Simulation summary

rock-salt TlI by PET-MAD-S 1.6 (machine-learned potential) -> atomic volume 44 Å3/atom; vs measured: TlI (Pm-3m): volume = 36.99 Å³/atom (diffraction)
calcium cadmium tin chloride Ca<sub>2</sub>CdSnCl<sub>8</sub> (P4mm) by DFT (LDA) -> hole eff. mass (directional harmonic avg.) 3.040 m₀
B20 FeSi, -2% biaxial strain parallel to (111) by GW (G₀W₀@PBE) -> computed band gap 0.2 eV; vs measured: unstrained FeSi (B20, P213): band gap = 0.06 eV (approximate value)
vanadium niobium nitride V<sub>2</sub>NbN<sub>3</sub> (P-3m1) by DFT (PBEsol) -> average DOS within approximately ±0.2 eV of the Fermi level 0.720 states/eV per atom
ordered Si<sub>0.5</sub>Sn<sub>0.5</sub> (Fm-3m), -1.5% biaxial strain parallel to (001) by DFT (PBE) -> average DOS within approximately ±0.2 eV of the Fermi level 0.525 states/eV per atom, average Fermi velocity 12.66 10⁵ m/s, average of the two in-plane principal stresses (tension taken as positive) -3.133 GPa
copper aluminum chloride CuAlCl<sub>4</sub> (P2/m) by DFT (r2SCAN) -> computed band gap 2.2 eV; vs measured: CuAlCl4 (P-42c): optical gap = 4.3 eV (powder, diffuse reflectance edge)
erbium gadolinium rhodium carbide ErGd<sub>2</sub>Rh<sub>13</sub>C<sub>2</sub> (P6/mmm) by PBE+U -> E<sub>f</sub> -0.3 eV/atom
tungsten molybdenum nitride W<sub>5</sub>MoN<sub>6</sub> (P-6m2) by DFT (r2SCAN) -> atomic volume 10 Å3/atom
SnGe<sub>3</sub>Si<sub>2</sub>N<sub>8</sub> (Pm) by MACE-MPA-0 (machine-learned potential) -> E<sub>f</sub> -0.4 eV/atom
SnSiGe2 (P3m1) by PET-OMat-S (machine-learned potential) -> E<sub>f</sub> 0.1 eV/atom
intermetallic Fe<sub>6</sub>Co<sub>5</sub>Ni (Cmmm) by DFT (PBE) -> magnetic moment 2.2 μB/atom
Ge2N2O (Cmc21), on the lattice of Ti2N2O by DFT (PBEsol) -> arithmetic mean of the Voigt and Reuss shear moduli 63.23 GPa, Hill-averaged Young's modulus 150.8 GPa, Poisson's ratio ν<sub>H</sub> in the Hill approximation 0.193, polycrystalline longitudinal elastic wave velocity v<sub>l</sub> 6.548 km/s, polycrystalline shear wave velocity 4.041 km/s
CoNiSn2 (Pnnm) by RPBE -> average DOS within approximately ±0.2 eV of the Fermi level 0.615 states/eV per atom
TiCo (P4/mmm), at 9 GPa by DFT (PBEsol) -> mass density 7.329 g/cm^3, average distance from each atom to its closest neighbor 2.505 angstrom, average Co-site bond length (12 nearest neighbors) 2.634 angstrom
HfSiC<sub>2</sub> (R3m) by DFT (PBE) -> atomic volume 13 Å3/atom
ordered GaAs<sub>0.75</sub>P<sub>0.25</sub> (P-43m) by SevenNet-0 (machine-learned potential) -> atomic volume 23 Å3/atom